Calculated properties

When monoclinic PtZrTiSe6 [Cm, monoclinic] (in the unit cell of HfZrTiSe6) is calculated with HSE, the calculated band-gap energy is 0.99 eV.
We ran r2SCAN-L on tetragonal KTlCl4 [I4_1/a, tetragonal] (+4.5% isotropic strain within the (100) plane) and found that its calculated band-gap energy is 2.62 eV.
We ran DD-PBE0 on antiferroelectric PbZrO3 (+1% isotropic strain within the (001) plane) and found that its calculated band-gap energy is 4.08 eV.
When tetragonal Ta4Mo3 [I4/mmm, tetragonal] ([100] axis strained uniaxially by +2%) is calculated with r2SCAN-L, the calculated band-gap energy is 0.00 eV.
We ran HSE on Co5Al3 [P3m1] and found that its calculated band-gap energy is 0.00 eV.
We ran SCAN on antifluorite Mg2Ge [Fm-3m, cubic] (+1% isotropic strain within the (111) plane) and found that its calculated band-gap energy is 0.32 eV. When unstrained Mg2Ge (Fm-3m) is measured, the band gap is 0.74 eV (extrapolated to 0 K).
When cubic ordered Mg0.25Zn0.75Se [P-43m, cubic] (in the unit cell of MgZn3Po4) is calculated with HISS, the calculated band-gap energy is 1.69 eV.
We ran r2SCAN-L on monoclinic Lu3SbO3 [C2/m, monoclinic] (in the unit cell of Gd3SbO3) and found that its calculated band-gap energy is 0.43 eV.